{"formula": "CaMg", "sg": "Pm-3m", "xc": "SevenNet-0 (machine-learned potential)", "volume per atom [Å³/atom]": 31.2}
{"formula": "Mg2CdS2Te", "sg": "Cmc2_1", "case": "(001)-plane biaxial strain: +4.5%, cell clamped out of plane", "xc": "DFT-PBEsol", "effective mass of electrons [m0]": 0.18}
{"formula": "C2H4N2Te2", "sg": "P21/c", "xc": "HSE06+D3", "computed E_g^dir [eV]": 1.918}
{"formula": "BaPb2Sc4O9", "sg": "R-3m", "xc": "hybrid DFT (HSE06)", "computed E_gap [eV]": 3.33}
{"formula": "C5FeO5", "sg": "C2/c", "case": "at 0.5 GPa", "xc": "LAK", "remark": "doubtful", "orientationally averaged effective hole mass (harmonic average) [m0]": 6.226}
{"formula": "C40 NbSi2", "sg": "P6222", "xc": "r2SCAN+rVV10", "DOS near E_F (about ±0.2 eV) [states/eV per atom]": 0.351, "ΔE (vs. P6422 phase) [meV/atom]": 0.00}
{"formula": "C28H12F4N4O2S2", "sg": "P-1", "case": "4 GPa", "xc": "PBEsol+D3", "remark": "doubtful", "effective mass of electrons [m0]": 1.38}
{"formula": "PdNi5", "sg": "P-62m", "xc": "PBEsol+SOC", "magnetic moment [Bohr magnetons per atom]": 0.59}
{"formula": "Ir2Sn2SeS", "sg": "Pc", "case": "(010)-plane biaxial strain: +2.4%, cell clamped out of plane", "xc": "hybrid DFT (HSE06)", "computed E_gap [eV]": 0.98}
{"formula": "Al2Se3S2", "sg": "Cm", "case": "+1% strain applied along the [010] axis", "xc": "DFT (r2SCAN)", "volume per atom [Å³/atom]": 23.9}
{"formula": "TiPo", "sg": "P6_3/mmc", "lab value": "a = 3.992, c = 6.569 Å", "xc": "DFT (r2SCAN)", "unit cell dimension a [angstrom]": 3.824, "unit cell dimension c [angstrom]": 7.446, "density [g/cc]": 9.047, "average nearest-neighbor distance [angstrom]": 2.888}
{"formula": "Sb2STe2", "sg": "Cm", "case": "3 GPa", "xc": "DFT (LDA)", "volume per atom [Å³/atom]": 25.9}
{"formula": "TiCo2Ge", "sg": "Pm-3m", "xc": "DFT-PBEsol", "volume per atom [Å³/atom]": 12.2}
{"formula": "BaZnPbGa2", "sg": "Imm2", "xc": "DFT-PBEsol", "volume per atom [Å³/atom]": 24.3}
{"formula": "ScPtNiGa", "sg": "P63mc", "xc": "hybrid DFT (HSE06)", "computed E_gap [eV]": 0.00}
{"formula": "hcp Hf", "sg": "P63/mmc", "lab value": "volume = 22.38 Å³/atom (diffraction)", "xc": "DFT (LDA)", "volume per atom [Å³/atom]": 20.7}
{"formula": "wurtzite boron phosphide", "sg": "P6_3mc", "case": "shear strain of +4.5% between the [1-100] and [11-20] directions", "lab value": "unstrained BP (zincblende, F-43m): electron mass = 0.67 m_e (300 K)", "xc": "mBEEF", "effective mass of electrons [m0]": 0.32}
{"formula": "Pt3SSe5", "sg": "P31m", "case": "+1.5% strain applied along the [11-20] axis", "xc": "CHGNet 0.3.0+D3(BJ) (machine-learned potential)", "remark": "doubtful: it relaxed to a cell whose proportions differ from the given one's by over 8%", "volume per atom [Å³/atom]": 18.9}
{"formula": "SnHgS2", "sg": "P3m1", "xc": "HSE12", "computed E_gap [eV]": 0.67}
{"formula": "HfMo2S8", "sg": "P-3m1", "xc": "rev-vdW-DF2", "remark": "doubtful: it relaxed to a cell whose proportions differ from the given one's by over 8%", "effective mass of electrons [m0]": 0.82}
{"formula": "CuInSn6", "sg": "R-3", "xc": "DFT-PBEsol", "volume per atom [Å³/atom]": 25.1}
{"formula": "MgCdZn2Te4", "sg": "I-4m2", "xc": "MACE-MPA-0 (machine-learned potential)", "remark": "without LO-TO splitting", "highest-frequency Γ mode without LO–TO splitting [1/cm]": 149}
{"formula": "Ga5P2AsSb2", "sg": "I-4m2", "xc": "hybrid DFT (HSE06)", "computed E_gap [eV]": 1.05}
{"formula": "Ti6MoCu", "sg": "Pmmm", "xc": "MACE-MPA-0 (machine-learned potential)", "polycrystalline shear modulus in the Voigt-Reuss-Hill approximation [GPa]": 44.76, "isotropic Young's modulus in the Voigt–Reuss–Hill (VRH) scheme [GPa]": 119.4, "Hill-averaged Poisson ratio": 0.334, "aggregate compressional wave velocity V_P [km s⁻¹]": 5.576, "shear sound speed (polycrystalline) [km s⁻¹]": 2.787, "Debye temperature (elastic) [K]": 368.7}
{"formula": "YTiAu6", "sg": "P1", "case": "ordered P1 structure with 67% unlike-atom pairs", "xc": "DFT (r2SCAN)", "formation enthalpy [eV/atom]": -0.54}
{"formula": "InMo", "sg": "P4/nmm", "xc": "DFT (r2SCAN)", "remark": "doubtful", "average Fermi velocity [10⁵ m/s]": 5.177}
{"formula": "Nb2V3Fe", "sg": "R-3m", "case": "+0.8% biaxial strain in the (0001) plane", "xc": "SevenNet-0 (machine-learned potential)", "strain energy per atom [meV/atom]": 1.191, "mean in-plane stress σ_∥ (positive = tensile) [GPa]": 1.629}
{"formula": "Zr6CrSb2", "sg": "P-62m", "xc": "hybrid DFT (HSE06)", "volume per atom [Å³/atom]": 21.3}
{"formula": "LuIrAl", "sg": "P-62m", "case": "(0001) plane strained biaxially by -2.4%", "xc": "DFT (r2SCAN)", "unit cell dimension a [angstrom]": 6.760, "unit cell dimension c [angstrom]": 4.105, "density [g/cc]": 12.09, "average nearest-neighbor distance [angstrom]": 2.680, "minimum first-shell distance around Ir [angstrom]": 2.615, "distance from iridium to the furthest atom in its first coordination sphere [angstrom]": 2.891}
{"formula": "TiPd6Ge6", "sg": "P6/mmm", "xc": "DFT (r2SCAN)", "volume per atom [Å³/atom]": 16.1}
{"formula": "Li2AgF3", "sg": "P-3m1", "case": "3 GPa", "xc": "EV93", "computed E_g^dir [eV]": 2.845}
{"formula": "V3Cr3Sb2", "sg": "R32", "case": "20 GPa", "xc": "DFT (r2SCAN)", "unit cell dimension a [angstrom]": 6.632, "unit cell dimension c [angstrom]": 8.136, "density [g/cc]": 8.879, "average nearest-neighbor distance [angstrom]": 2.411, "minimum first-shell distance around Sb [angstrom]": 2.604, "distance from antimony to the furthest atom in its first coordination sphere [angstrom]": 2.644}